Simulation summary

Compound & Symmetry & Case & Functional & Cell volume per atom [Å³ per atom] & lab value \\
\hline
hexagonal MgFBr & P6₃/mmc & uniaxial strain ∥ [11̄00]: +1.2% & DFT-PBEsol & 23.0 & - \\
tetragonal ordered Mg₀.₂Cd₀.₈Ag & P4/mmm & - & DFT-PBEsol & 18.0 & - \\
SiGe & Pmma & -1% biaxial strain in the (010) plane & GFN1-xTB (tight binding) & 22.8 & - \\
orthorhombic ordered GaP₀.₇₅Sb₀.₂₅ & Amm2 & uniaxial strain ∥ [100]: +1.5% & GFN1-xTB (tight binding) & 24.1 & - \\
rhombohedral ordered Sn₀.₅Ge₀.₁₂₅Si₀.₃₇₅ & R3m & biaxially strained by +1% in the (0001) plane & PET-OMat-S (machine-learned potential) & 28.6 & - \\
trigonal CoPt₂Al & P3m1 & P = 10 GPa & DFT-PBEsol & 13.1 & - \\
alpha-quartz silicon(IV) oxide & - & - & MACE-MPA-0 (machine-learned potential) & 13.4 & volume 12.56 Å³/atom (diffraction) \\
orthorhombic Li₂CoNiO₄ & Imma & form 1 of Imma as input structure & MACE-MPA-0 (machine-learned potential) & 8.7 & - \\
zinc-blende AlP & F-43m & - & PBE+D3(BJ) & 20.3 & - \\
trigonal InBNP & P3m1 & - & PBE+D4 & 13.8 & - \\
orthorhombic Cd₃In & Immm & - & PBEsol+D3(BJ) & 21.1 & - \\
Mo2Co3Pd3 & Pmmm & - & DFT-PBEsol & 12.9 & - \\
rock-salt CsCl & Fm-3m & at 1.5 GPa & DFT-PBEsol & 37.9 & CsCl (Fm-3m) at ambient pressure: volume 43.24 Å³/atom (diffraction) \\
tetragonal trisodium orthovanadate (Na₃VO₄) & I4̄2m & - & MACE-MPA-0+D3(BJ) (machine-learned potential) & 14.8 & - \\
tetragonal CaMgTe₂Se₈ & I4̄ & P = 2 GPa & PET-MAD-S 1.6 (machine-learned potential) & 25.4 & - \\
rhombohedral silver bismuth sulphide (AgBiS₂) & R3̄m & uniaxial strain ∥ [112̄0]: +1.2% & DFT-PBEsol & 21.3 & unstrained AgBiS2 (P-3m1): volume 22.79 Å³/atom (diffraction) \\